DFT results

1. VCuZn6 (P4/mmm): DFT (r2SCAN) lowest optical phonon at the zone centre (negative if imaginary) 96.82 cm⁻¹
2. rhombohedral PbHfO₃ (#160), pressurized to 5 GPa: DFT (r2SCAN) volume 13.8 Å³/atom; vs measured: PbHfO3 (Pbam) at ambient pressure: volume = 14.10 Å³/atom (100 K, diffraction)
3. tetragonal HfZrRu₂Sb₂ (#115), +2.4% uniaxial strain parallel to [110]: vdW-DF3-opt1 volume 20.7 Å³/atom
4. KSbF6 (R-3): DFT (r2SCAN) lowest optical phonon at the zone centre (negative if imaginary) 83.50 cm⁻¹, mean electronic relative permittivity 2.011, long-wavelength refractive index (mean over directions) 1.418, birefringence (extraordinary less ordinary index) 0.012
5. rhombohedral PdAl (#166): r²SCAN+rVV10 volume 14.1 Å³/atom
6. Cs2HgF5 (P4/mmm): DFT-PBEsol lowest optical phonon at the zone centre (negative if imaginary) 34.56 cm⁻¹
7. ZrSn2S3Se3 (P3m1), -0.75% uniaxial strain along [11-20]: evGW0@r²SCAN calculated smallest direct gap 2.101 eV
8. SiGe4C (P3m1), +1.5% uniaxial strain along [1-100]: PET-MAD-S 1.6 (machine-learned potential) energy relative to the unstrained cell 1.550 meV/atom, uniaxial stress, positive in tension 1.819 GPa
9. cubic NbOsBi (#216): hybrid DFT (HSE06) mean electron effective mass 0.33 m_e
10. hexagonal BaSi₂ (#191): DFT (LDA) (remark: without LO-TO splitting) highest zone-center phonon frequency 439 cm-1; vs measured: BaSi2 (orthorhombic, Pnma): highest zone-centre phonon = 486 cm⁻¹ (film, Raman microscopy)
11. orthorhombic Sc₃VN₄ (#65): DFT-PBEsol net magnetic moment 0.06 μB/atom
12. Sr2Au (Cmce), on the lattice of Ba2Au: v2-sregTM density of states within about 0.2 eV of the Fermi level 0.800 states/eV per atom
13. cubic V₆RhSi (#200): hybrid DFT (HSE06) bulk modulus 231 GPa
14. cubic MgTe (#216), +2.4% uniaxial strain parallel to [110]: HSE06+BSE refractive index at 589 nm with excitons 2.767
15. face-centered cubic Al: r²SCAN+SOC volume 15.9 Å³/atom; vs measured: volume = 16.41 Å³/atom (diffraction)
16. Al4P3As (R3m): GFN1-xTB (tight binding) shear modulus (Hill average) 35.52 GPa, Young's modulus (Hill average) 90.96 GPa, elastic constant C11 124.5 GPa, elastic constant C12 45.52 GPa, elastic constant C13 37.09 GPa, elastic constant C33 132.6 GPa
17. tetragonal K₂Rb₂SSe (#99): DFT (r2SCAN) onset of strong absorption (10 per μm) 3.461 eV, reflectance at 589 nm 11.74 %, refractive index at 589 nm 2.042, extinction coefficient at 589 nm 0.000, refractive index at 193 nm 1.411, extinction coefficient at 193 nm 1.070
18. Sr2CrNbO6 (C2/m): DFT-PBEsol (remark: not the ground state) volume 12.0 Å³/atom
19. rhombohedral Nb₃W₂Mo₂ (#166): WC calculated band gap 0.00 eV
20. zinc-blende ZnS (#216), +2% uniaxial strain parallel to [110]: DFT-PBEsol (remark: without LO-TO splitting) highest zone-center phonon frequency 279 cm-1; vs measured: unstrained ZnS (F-43m): highest zone-centre phonon = 278 cm⁻¹ (at 16 K, by Raman scattering)
21. Ba3HfZrTiO9 (P3m1), +2% biaxial strain in the (0001) plane, other dimensions held: PET-OMat-S+D3(BJ) (machine-learned potential) (remark: without LO-TO splitting) highest zone-center phonon frequency 729 cm-1
22. orthorhombic KNbO₃ (#38): WC calculated band gap 1.73 eV
23. trigonal BaTa₂O₆ (#162), +1.5% equibiaxial strain in (112̄0): DFT (r2SCAN) calculated band gap 4.85 eV; vs measured: unstrained BaTa2O6 (orthorhombic): band gap = 4.1 eV
24. trigonal TiPt₂Se₆ (#164): MS-B86bl density of states within about 0.2 eV of the Fermi level 0.187 states/eV per atom